DFT results

Pb6SSe2Te3 (C2) (+0.8% isotropic strain within the (100) plane) was studied in GGA-PBE, where its calculated energy band gap equals 0.55 eV. Ta4Ge3C (P-43m) was studied in GGA-PBEsol, where its average DOS within approximately ±0.2 eV of the Fermi level equals 0.548 states/eV per atom. cesium strontium bromide (Pnma) was studied in PET-OMAD-S (machine-learned potential), where its V/N equals 39.4 A^3/atom. Within WC, Ni2AgSn (Fm-3m) (-1.5% uniaxial deformation along [111]) is found to have an average DOS within approximately ±0.2 eV of the Fermi level of 0.544 states/eV per atom and an average electron speed at the Fermi level of 6.371 10⁵ m/s. Au3Cu (Pm-3m) was studied in r²SCAN, where its a-axis length equals 4.013 Å, its density equals 16.81 g/cc, its average nearest-neighbor distance equals 2.838 Å, its distance from copper to the closest atom in its first coordination shell equals 2.838 Å and its maximum first-shell Cu–neighbour separation r_max equals 2.838 Å. In experiments on it, a = 4.088 Å (diffraction). Within PBE+D3(BJ), GeSiO4 (C2) (-1% uniaxial deformation along [001]) (remark: doubtful) is found to have a hole effective mass m_h* harmonically averaged over directions of 9.065 m_0. Within SevenNet-0 (machine-learned potential), WMoN2 (P-3m1) (+2% isotropic strain within the (11-20) plane) is found to have a V/N of 10.5 A^3/atom. Ti2N2O (Cmc2_1) was studied in GGA-PBEsol, where its ΔE_f equals -1.85 eV/atom. Within PBE+D3(BJ), WMoS3Se (Cm) (remark: doubtful) is found to have a m_e* of 0.57 m_0. Within HSE06@PBE, NbSbO5 (Cc) is found to have a calculated energy band gap of 3.78 eV. indium gallium zinc oxide (R3m) (+0.75% isotropic strain within the (0001) plane) was studied in r²SCAN (remark: doubtful), where its hole effective mass m_h* harmonically averaged over directions equals 1.207 m_0. Within GGA-PBE, Hf2ZrTiO8 (I-42m) (uniaxial [100] strain of +1.6%, laterally clamped) is found to have an E_strained − E_unstrained of 2.395 meV per atom and a uniaxial normal stress (compression negative) of 4.713 GPa.